PBE gives Si2GeP4 (P21/m) a volume of 23 Å3/atom. PBE predicts that Hf₃VCN₃ (I4mm) (+1% isotropic strain within the (001) plane) (remark: doubtful) has a volume of 11 Å3/atom. PET-OMAD-S+D3(BJ) (machine-learned potential) gives Pb₂ScNbO₆ (Amm2) a volume of 13 Å3/atom. LDA predicts that 4H-ZnS (+1.2% isotropic strain within the (0001) plane) has a volume of 19 Å3/atom. Measurements on unstrained ZnS (4-layer polytype, P63mc) find a volume of 19.81 Å³/atom (diffraction). PBEsol gives AgCu₄CoSn₂ (R3m) a volume of 14 Å3/atom. PBEsol gives Ga2AlAs3 (P3m1) a volume of 23 Å3/atom. PET-OMat-S (machine-learned potential) predicts that HfWN₂ (P6̄m2) (+3% [11̄00] uniaxial strain) has a volume of 11 Å3/atom. PBE+D3(BJ) gives ordered W₀.₇₅Mo₀.₂₅Se₀.₅Te₁.₅ (Pm) (-1% isotropic strain within the (001) plane) a volume of 23 Å3/atom. SCAN predicts that TiTaRu₂ (P4/mmm) (+1% [001] uniaxial strain) has a volume of 15 Å3/atom. PBE gives ordered Sc₀.₄In₀.₂Ga₀.₄N (R3̄m) (+2.25% isotropic strain within the (0001) plane) a volume of 11 Å3/atom. PBE predicts that HgCdSe2 (P3m1) (at 1 GPa) has a volume of 30 Å3/atom. rev-vdW-DF2 predicts that CrSBr (Pmmn) (-0.8% [001] uniaxial strain) has a volume of 22 Å3/atom. PBEsol predicts that ordered Ga₀.₅Al₀.₅N (Pmc2₁) has a volume of 11 Å3/atom. PET-MAD-S 1.6+D3(BJ) (machine-learned potential) predicts that InGaAlN₃ (P3m1) (+0.75% isotropic strain within the (0001) plane) has a volume of 12 Å3/atom. TPSS predicts that L12 MnPt₃ has a volume of 15 Å3/atom. When it is measured, the volume is 14.80 Å³/atom (diffraction). PET-OMat-S (machine-learned potential) predicts that MnCo₂ (P3̄m1) (+2% [11̄00] uniaxial strain) has a volume of 11 Å3/atom. AM05 predicts that Hg2STe (R3m) has a volume of 30 Å3/atom. PBEsol gives L12 Fe3Ga (Pm-3m) (+3% uniaxial strain along [001]) a volume of 12 Å3/atom. Experiment gives unstrained Fe3Ga (Pm-3m) a volume of 12.45 Å³/atom (diffraction). PBEsol gives Hg₂PCl (R3m) a volume of 28 Å3/atom. LDA predicts that α-ZrNI has a volume of 23 Å3/atom. rigid-ion Morse (force field) predicts that Mg₂TiSiO₆ (R3) (+1.2% [112̄0] uniaxial strain) has a volume of 10 Å3/atom. MACE-MPA-0 (machine-learned potential) predicts that Mg₂HfSnO₆ (P4/mmm) has a volume of 13 Å3/atom. r2SCAN predicts that HfSi₃C₂Ge₂ (Pm) has a volume of 16 Å3/atom. PBEsol predicts that cubic perovskite CsHgF₃ has a volume of 19 Å3/atom. In experiments on it, the volume is 19.09 Å³/atom (diffraction).